When IrWO₄ (No. 109) (+1.6% uniaxial strain along [100], other dimensions held) is calculated with vdW-DF-cx, the density of electronic states g(E) within roughly 0.4 eV on either side of the Fermi level is 0.474 states/eV per atom.
We ran HSE06 on PdPtLiZn (No. 139) and found that its frequency of the lowest Γ-point optical mode (negative values denote imaginary frequencies) is 91.87 cm^-1.
When NiTa2H12 (P-1) is calculated with MS-PBEl (remark: doubtful: it includes the strain energy of another functional's geometry), the E_form is 0.3 eV/atom.
We ran rVV10 on C₅H₁₃Cl₃N₂Zn (No. 4) (at 2 GPa) and found that its average volume per atom is 10 A^3/atom. Measurements on C5H13Cl3N2Zn (P21) at ambient pressure find a volume of 11.21 Å³/atom (293 K, diffraction).
We ran r2SCAN on Fe5PtNi6 (Immm) (remark: doubtful: it includes the strain energy of another functional's geometry) and found that its E_form is -0.1 eV/atom.
We ran PBEsol+SOC on MgIn₂S₃ (No. 164) (on the lattice of MgY2S3) and found that its calculated band-gap energy is 0.0 eV.
We ran revTPSS on YNiGe₂ (No. 63) and found that its density of electronic states g(E) within roughly 0.2 eV on either side of the Fermi level is 0.421 states/eV per atom.
We ran PBEsol on Mg₄Pt₂PdZn (No. 166) (remark: without LO-TO splitting) and found that its maximum zone-center phonon frequency (no LO-TO splitting) is 299 cm^-1.